Computed values

hexagonal AsClTe in No. 186 by HSE06+D3 -> cell volume per atom 25.3 Å³ per atom
cubic Cl6Cs2Se in No. 225 by GGA-PBE -> cell volume per atom 33.7 Å³ per atom; vs lab value: volume = 30.00 Å³/atom (diffraction)
cubic F6K2NiPd in No. 225 by r²SCAN -> cell volume per atom 14.1 Å³ per atom
CuMnBr4 in P2/m by r2SCAN+U+rVV10 -> cell volume per atom 25.4 Å³ per atom
Cs2FeAuF6 in Fm-3m by r²SCAN -> cell volume per atom 17.6 Å³ per atom
tetragonal CsGaPt2 in No. 122 by GGA-PBE -> cell volume per atom 29.0 Å³ per atom
Y3Ni2RuGa3 in P-62m by r²SCAN -> cell volume per atom 18.1 Å³ per atom
tetragonal AsLaORh in No. 129 by GGA-PBEsol -> cell volume per atom 17.6 Å³ per atom
half-Heusler IrNbSn by r²SCAN -> cell volume per atom 19.9 Å³ per atom
orthorhombic B2IrLuOs2 in No. 65, spin polarization neglected by r²SCAN -> cell volume per atom 13.1 Å³ per atom
orthorhombic As2Ba2Cd in No. 72 by r²SCAN -> cell volume per atom 32.9 Å³ per atom; vs lab value: As2Ba2Cd (Cmc21): volume = 32.18 Å³/atom (150 K, diffraction)
alpha-O5V2 in No. 59 by r2SCAN+D3 -> cell volume per atom 12.4 Å³ per atom; vs lab value: volume = 12.65 Å³/atom (diffraction)
hexagonal B2Ru3Th in No. 191 by r²SCAN -> cell volume per atom 13.5 Å³ per atom; vs lab value: volume = 13.54 Å³/atom (diffraction)
tetragonal ordered Cs1.5Na1.5Sb in No. 115 by r2SCAN+rVV10 -> cell volume per atom 36.0 Å³ per atom
monoclinic CoDy2O6Tc in No. 14 by HSE06 -> cell volume per atom 11.6 Å³ per atom
monoclinic FeGeHO4 in No. 4 by r2SCAN+U -> cell volume per atom 8.7 Å³ per atom
BaYMn2O5 in P4/mmm by GGA-PBE -> cell volume per atom 13.0 Å³ per atom; vs lab value: BaYMn2O5 (P4/nmm): volume = 13.08 Å³/atom (diffraction)
monoclinic As2SeTe2 in No. 8 by r²SCAN -> cell volume per atom 36.1 Å³ per atom
rutile-type Br2Ca, spin polarization neglected by GGA-PBE -> cell volume per atom 34.6 Å³ per atom; vs lab value: Br2Ca (Pnnm): volume = 32.74 Å³/atom (diffraction)
CoNi5Cu in Cm by r²SCAN -> cell volume per atom 10.7 Å³ per atom
cubic IIrSe in No. 216 by rev-vdW-DF2 -> cell volume per atom 27.1 Å³ per atom
tetragonal Fe3Ta in No. 115 by r²SCAN -> cell volume per atom 13.1 Å³ per atom
orthorhombic CaF7Ta in No. 74 by HSE06 -> cell volume per atom 22.5 Å³ per atom
cubic Na2Te in No. 225 by r2SCAN+rVV10 -> cell volume per atom 31.5 Å³ per atom; vs lab value: volume = 32.60 Å³/atom (diffraction)